{"formula": "Sc3CuO", "sg": "Cmcm", "xc": "r²SCAN", "cell length a [Å]": 3.299, "lattice constant b [Å]": 11.31, "lattice parameter c [Å]": 8.666, "density ρ [g/cm³]": 4.404, "average nearest-neighbor distance ⟨dNN⟩ [Å]": 2.351, "minimum first-shell distance around Cu [Å]": 2.707}
{"formula": "Al₈P₅As₃", "sg": "Amm2", "case": "Amm2 ordering, 38% unlike pairs", "xc": "HSE", "cell length a [Å]": 3.928, "lattice constant b [Å]": 7.856, "lattice parameter c [Å]": 22.18, "density ρ [g/cm³]": 2.889, "average nearest-neighbor distance ⟨dNN⟩ [Å]": 2.394}
{"formula": "Fe₅Si", "sg": "P3̄m1", "case": "biaxially strained by -1% in the (0001) plane", "xc": "GGA-PBEsol", "cell length a [Å]": 3.886, "lattice parameter c [Å]": 4.842, "density ρ [g/cm³]": 8.056, "average nearest-neighbor distance ⟨dNN⟩ [Å]": 2.383, "minimum first-shell distance around Fe [Å]": 2.381, "longest Fe–neighbour distance in the first coordination sphere [Å]": 2.424}
{"formula": "C₁₄H₁₄N₄O₄", "sg": "P1̄", "case": "at a pressure of 4 GPa", "xc": "r²SCAN+D3(BJ)", "cell length a [Å]": 4.475, "lattice constant b [Å]": 8.057, "lattice parameter c [Å]": 8.351, "density ρ [g/cm³]": 1.795, "average nearest-neighbor distance ⟨dNN⟩ [Å]": 1.136, "minimum first-shell distance around O [Å]": 1.064}
{"formula": "Ni₃Pd₃Co₄", "sg": "P3m1", "case": "uniaxial strain ε = -2% along [112̄0]", "xc": "GGA-PBEsol", "cell length a [Å]": 2.582, "lattice parameter c [Å]": 20.67, "density ρ [g/cm³]": 10.31, "average nearest-neighbor distance ⟨dNN⟩ [Å]": 2.452, "minimum first-shell distance around Co [Å]": 2.401, "longest Co–neighbour distance in the first coordination sphere [Å]": 2.615}
{"formula": "Ni₂PtSi₄", "sg": "R3̄m", "xc": "r²SCAN", "cell length a [Å]": 3.669, "lattice parameter c [Å]": 24.44, "density ρ [g/cm³]": 7.430, "average nearest-neighbor distance ⟨dNN⟩ [Å]": 2.341}
{"formula": "NiNa₃O₂", "sg": "P4₂/mnm", "case": "nonmagnetic calculation", "xc": "GGA-PBEsol", "cell length a [Å]": 5.489, "lattice parameter c [Å]": 6.082, "density ρ [g/cm³]": 2.893, "average nearest-neighbor distance ⟨dNN⟩ [Å]": 2.051}
{"formula": "AlCu₃Pt₄", "sg": "I4/mmm", "xc": "r²SCAN", "cell length a [Å]": 3.983, "lattice parameter c [Å]": 13.73, "density ρ [g/cm³]": 15.21, "average nearest-neighbor distance ⟨dNN⟩ [Å]": 2.618, "minimum first-shell distance around Cu [Å]": 2.612, "longest Cu–neighbour distance in the first coordination sphere [Å]": 2.816}
{"formula": "CdNaI₃", "sg": "R3̄", "case": "biaxially strained by +1% in the (0001) plane", "xc": "HSE", "cell length a [Å]": 7.791, "lattice parameter c [Å]": 21.45, "density ρ [g/cm³]": 4.561, "average nearest-neighbor distance ⟨dNN⟩ [Å]": 3.033, "minimum first-shell distance around Cd [Å]": 2.996, "longest Cd–neighbour distance in the first coordination sphere [Å]": 3.048}
{"formula": "PdTiGe", "sg": "Pnma", "case": "at a pressure of 20 GPa", "xc": "r²SCAN", "cell length a [Å]": 6.142, "lattice constant b [Å]": 3.732, "lattice parameter c [Å]": 7.360, "density ρ [g/cm³]": 8.935, "average nearest-neighbor distance ⟨dNN⟩ [Å]": 2.445, "minimum first-shell distance around Ge [Å]": 2.386, "experiment": "PdTiGe (Pnma): a = 6.371, b = 3.857, c = 7.537 Å (X-ray diffraction, on the paper's own axes)"}
{"formula": "HfZnSe₃", "sg": "R3̄", "case": "at a pressure of 6 GPa", "xc": "r²SCAN", "cell length a [Å]": 6.476, "lattice parameter c [Å]": 17.58, "density ρ [g/cm³]": 7.500, "average nearest-neighbor distance ⟨dNN⟩ [Å]": 2.511, "mean bond length between the Se site and its 4 nearest neighbours [Å]": 2.605}
{"formula": "ScBi3Ru2O9", "sg": "C2/m", "case": "at 15 GPa", "xc": "r²SCAN", "cell length a [Å]": 16.45, "lattice constant b [Å]": 5.648, "lattice parameter c [Å]": 3.910, "density ρ [g/cm³]": 9.344, "average nearest-neighbor distance ⟨dNN⟩ [Å]": 2.034, "minimum first-shell distance around Bi [Å]": 2.312}